## monoclinic ordered IrSn2Ge0.5Si0.5(100) slab (P21)
RPBE results
remark: on (100), next to Sn
RPBE energy barrier for dissociative chemisorption of CH4(g): 2.31 eV
RPBE transition-state energy for CH4 dissociation: 2.31 eV
E_ads(dissociated CH4, adjacent fragments, RPBE): 1.02 eV

## orthorhombic VRu3Ir2(110) slab (Cmcm)
r2SCAN meta-GGA results
work function φ: 5.0 eV

## NiTe2 (Pnnm)
r2SCAN meta-GGA results
computed band gap: 0.0 eV
expt.: NiTe2 (P-3m1): band gap = 0 eV (a metal, no gap)

## orthorhombic Li4MgO3 (Pbcn)
HSE06 hybrid DFT results
volume per atom: 9 Å^3/atom

## Ni3GaSb (P-6m2), (10-12) surface, no spin
r2SCAN meta-GGA results
specific surface energy: 1.6 J/m2

## trigonal Ba3ZnTa2O9 (barium zinc tantalate) (P-3m1)
r2SCAN meta-GGA results
net spin moment: 0.0 μB/atom

## SrCu2O4 (Cmmm), (021) surface
the study of adsorption in HSE06+D4 (starting from r2SCAN's structures) results
HSE06-D4 adsorption energy of OH: 1.93 eV

## tetragonal TaV2O6(110) slab (P42/mnm)
r2SCAN meta-GGA results
specific surface energy: 0.9 J/m2

## tetragonal ordered Hg0.5Zn0.5BeTe2 (I-4)
r2SCAN+rVV10 results
volume per atom: 26 Å^3/atom

## trigonal W7Re2B4C7 (P3m1)
r2SCAN meta-GGA results
G: 297 GPa
Young's modulus of elasticity: 710 GPa

## sigma-nickel pyrophosphate (P21/c), neutral vacant Ni site (Va_Ni), under nickel-rich conditions
r2SCAN+U results
energy of formation: 6.1 eV

## In4SnTe4 (I-43m)
r2SCAN+rVV10 results
computed band gap: 1.1 eV

## AlF3 (P21/m)
r2SCAN meta-GGA results
formation energy: -3.8 eV per atom
expt.: AlF3 (R-3c): formation enthalpy = -1504 kJ/mol (298 K)

## Sr4Ir6O19 (I23)
r2SCAN meta-GGA results
largest atom-resolved magnetic moment: 0.51 μ_B
saturation magnetisation μ_0M_s: 0.00 T
magnitude of the spin polarisation of the Fermi-level density of states: 0.00 %
energy of the lowest non-ferromagnetic order relative to the ferromagnetic state: -19 meV per magnetic atom

## orthorhombic MgPd (Pnma)
DFT-LDA results
bulk modulus K: 106 GPa

## tetragonal Mg2CdS3 (I4/mmm)
r2SCAN meta-GGA results
computed band gap: 1.8 eV

## orthorhombic CaLuYO4 (Pnma)
an estimate of Ce³⁺'s light (PBEsol ΔSCF and a learned potential's force constants, scaled to measurement) results
est. Ce(III) 5d-to-4f transition energy in emission: 2.10 eV

## CsZrTe2 (R-3m)
r2SCAN+rVV10 results
bulk modulus K: 33 GPa

## CoSnTe (Pbca)
r2SCAN meta-GGA results
bulk modulus K: 96 GPa

## rhombohedral Mg2Pt2SnO6(OH)4 (R-3)
HSEsol results
net spin moment: 0.0 μB/atom

## Cd9Te7Se2 (P-4m2), interstitial Ag
r2SCAN+rVV10 results
remark: may include the filling of a band
binding energy of a single interstitial Ag atom: 0.00 eV

## trigonal Li2Mg6HfW3O18 (P3)
r2SCAN+U results
computed band gap: 3.8 eV

## Hg3W8S16 (P-3m1), interstitial H
a hydrogen-like model (on r2SCAN+rVV10's band mass) results
remark: a hydrogen-like estimate
donor energy level below the bottom of the conduction band: 0.08 eV
deepest defect transition level, from the nearer of the VBM and CBM: 0.08 eV

## trigonal Pt3Ag5Ga (P-3m1)
r2SCAN meta-GGA results
ρ_calc: 13.03 g/cm^3
energy above the lowest-energy combination of other phases: 19 meV atom⁻¹
atomization energy per atom: 4.00 eV per atom
D(EF): 0.33 per eV per atom